DFT results

compound & symmetry & case & method & result \\
\hline
monoclinic GeIrO$_{4}$ & P2/m, #10 & - & r2SCAN & calculated band gap E$_{g}$ 0.35 eV \\
rhombohedral Ir$_{2}$Ni$_{13}$O$_{16}$ & R$\bar{3}$m, #166 & - & r2SCAN+U & compression modulus 197 GPa \\
V7Ru5Pd4 & P4mm & - & r2SCAN & maximum on-site magnetic moment 1.12 μB; μ_0M_s 0.03 T; abs(P(E$_{F}$)) 13 %; E(lowest non-FM order) − E(FM) -11 meV per magnetic atom \\
orthorhombic Sc$_{2}$SrO$_{4}$ & Cmcm, #63 & - & a hybrid's calculation of manganese's light (HSE06 ΔSCF on r2SCAN+U's structure, scaled to measurement) & Mn²⁺ photoluminescence (PL) energy 1.64 eV \\
tetragonal TaFeO$_{4}$ & P$\bar{4}$2$_{1}$m, #113 & (001) facet, slab: large & the study of adsorption in HSE06+D4 (starting from r2SCAN's structures) & ΔE$_{ads}$(OH) at the HSE06-D4 level 1.27 eV \\
Ga5AlSb5As & P3m1 & (11-20) surface & r2SCAN+rVV10 & IP 4.83 eV \\
cubic SnCoPa & F$\bar{4}$3m, #216 & - & r2SCAN & G-modulus 57 GPa; tensile modulus 150 GPa \\
monoclinic Li$_{8}$Na$_{2}$O$_{5}$ & C2/m, #12 & - & evGW0 from r2SCAN & minimum direct band gap (evGW0) 7.06 eV \\